First-principles data

formula, space group, method, average volume per atom [A^3/atom], observed
Zr3Pd, Pm-3n, r2SCAN, 20.5, -
calcium iridate (CaIrO3), R-3, r2SCAN, 12.6, "CaIrO3 (Cmcm): volume = 11.34 Å³/atom (298 K, diffraction)"
Al2Ir2Co2MnZr, P-4m2, r2SCAN, 13.9, -
ScHfFeRu, P4mm, r2SCAN, 16.4, -
Al2Fe7, P-3m1, r2SCAN, 12.1, -
PuAg2NaCl6, R-3, r2SCAN+rVV10, 25.7, -
Ru5Si3, Pbam, r2SCAN, 12.9, -
Rh3LaGe2, P6/mmm, r2SCAN, 17.5, -
InRhSr2N, P4/mmm, r2SCAN, 23.3, -
Pt2Rh5Co2, C2/m, r2SCAN, 13.7, -
BaYMn2S5, P4/mmm, r2SCAN, 22.1, -
GaCoHo, Pnma, r2SCAN, 17.7, -
Sn4Pt3, R-3m, r2SCAN, 21.3, -
Rh5NiFe2, I4/mmm, r2SCAN, 13.2, -
ordered Hf3In0.5Ga0.5, P4/mmm, r2SCAN, 20.6, -
NbCr2MnO8, Cmmm, r2SCAN+U, 10.1, -